Crystal & Symmetry & System & Functional & Remark & Result & measured \\
\hline
Y4ZnSi3 & P4/mmm & on the lattice of Y4ZnGa3 & HSE06 & - & theoretical band gap 0.00 eV & - \\
AgCu3In2 & P3m1 & - & PBEsol & without LO-TO splitting & ω$_{max}$(Γ) 216 cm^-1 & - \\
lithium selenogallate & I-42d, tetragonal & - & r²SCAN & - & calculated density 4.173 g/cm³; mean nearest-neighbour distance 2.447 Å; lattice parameter a 5.872 Å; lattice parameter c 10.83 Å; mean distance between the gallium site and the 4 closest atoms 2.414 Å & a = 5.863, c = 10.732 Å (single crystal, 296 K, single-crystal X-ray diffraction); LiGaSe2 (Pna21): density 4.24 g/cm³ (single crystal, calculated from X-ray cell) \\
KHI$_{2}$ & I4/mcm, tetragonal & (001) biaxial strain, ε = +3% & vdW-DF3-opt1 & without LO-TO splitting & ω$_{max}$(Γ) 800 cm^-1 & - \\
Ga$_{2}$Si$_{2}$O$_{7}$ & C2/m, monoclinic & - & r²SCAN & - & m$_{e}$* 0.40 m_e & - \\
inverse Heusler Mn$_{2}$RuSn & - & (111) biaxial strain, ε = -1.5% & LDA & - & D(E) averaged from about 0.2 eV below to about 0.2 eV above E$_{F}$ 1.737 states/eV per atom; average Fermi velocity 1.315 10⁵ m/s; spin polarization ratio near the Fermi energy -15.80 %; highest spin magnetic moment among all atomic sites 2.983 Bohr magnetons & - \\
Al$_{3}$As$_{2}$Bi & Imm2, orthorhombic & - & N12 & - & average volume per atom 25.1 Å^3/atom & - \\
LuCuOTe & P4/nmm, tetragonal & - & HISS & - & theoretical lowest direct band-gap energy E$_{dir}$ 2.921 eV; m$_{h}$* (harmonic average over directions) 0.406 m_e; arithmetic mean of the Voigt and Reuss shear moduli 37.27 GPa; isotropic Young's modulus in the Voigt–Reuss–Hill (VRH) scheme 97.36 GPa; elastic constant C$_{11}$ 177.0 GPa; elastic constant C$_{12}$ 43.45 GPa & - \\